B3 beryllium selenide, ε$_{biax}$ = -1.2% in the (111) plane / PBEsol on HSE06 bands+SOC / isotropic average of the electron mobility at T = 300 K: 541.0 cm2/V·s / average in-plane electron mobility at 300 K (strain plane): 535.5 cm2/V·s / electron mobility μ$_⊥$ (perpendicular to the strained plane, T = 300 K): 551.8 cm2/V·s / orientation-averaged mobility of holes at 300 K: 345.8 cm2/V·s / μ$_p$ (∥ strained plane, avg., 300 K): 440.6 cm2/V·s / hole mobility μ$_⊥$ at 300 K (perpendicular to the strain plane): 156.0 cm2/V·s
Sc2Te3 (R-3) / DFT-r2SCAN / E$_{form}$: -1.46 eV per atom
BaRu$_2$Sb$_2$ (I4/mmm) / HISS / computed band-gap energy: 0.00 eV
ZrTaAs$_2$ (P-6m2) / DFT-PBEsol / mean density of states in a window of roughly ±0.2 eV centred on E$_F$: 0.508 states/eV per atom / G$_{Hill}$: 66.51 GPa / E$_{VRH}$: 173.7 GPa / elastic constant C$_{11}$: 195.7 GPa / elastic constant C$_{12}$: 108.4 GPa / elastic constant C$_{13}$: 131.4 GPa
barium yttrium oxide (Fd-3m) / DFT-PBEsol (remark: without LO-TO splitting) / top zone-centre optical mode: 556 cm⁻¹
LaAlCN$_2$O$_2$ (P3m1) / PBE0 / computed band-gap energy: 4.73 eV
Mg$_2$BrI$_3$ (Pm), uniaxial strain ∥ [010]: -1.5% / DFT (LDA) / average volume per atom: 30.3 Å3/atom
Pb$_3$Sn$_3$S$_2$Se$_4$ (P-3m1), uniaxial [1-100] strain of +2.25%, laterally clamped / SG4 (remark: without LO-TO splitting) / top zone-centre optical mode: 220 cm⁻¹
nickel metasilicate (R-3) / TASK / computed band-gap energy: 2.21 eV
SrCd3O4 (Pm-3m), on the lattice of Cd3HgO4 / DFT (LDA) / computed band-gap energy: 0.00 eV
RuIn$_3$ (P4$_2$/mnm) / DFT-r2SCAN / lattice parameter a: 7.021 Å / cell parameter along the c axis: 7.299 Å / density ρ: 8.224 g/cc / average nearest-neighbor distance ⟨d$_{NN}$⟩: 2.669 Å / d$_{min}$(Ru–first shell): 2.652 Å / distance from ruthenium to the furthest atom in its first coordination sphere: 3.098 Å [experiment: a = 6.995, c = 7.236 Å (powder X-ray diffraction)]
TaNb2N3 (P-62c) / DFT-r2SCAN / average volume per atom: 11.4 Å3/atom
Cd$_4$Be$_2$STe$_5$ (P3m1) / r2SCAN+D3(BJ) / direction-averaged hole mass m$_h$ (harmonic mean): 0.301 m0
MgZn$_2$O$_3$ (Immm) / RPA@r2SCAN / total-energy difference E − E_Imm2: 11.30 meV/atom
RbAgTe (P-6m2) / r2SCAN+SOC / average volume per atom: 34.8 Å3/atom
Ba$_3$La$_3$YO$_9$ (R3) / DFT-PBEsol / B$_0$: 99 GPa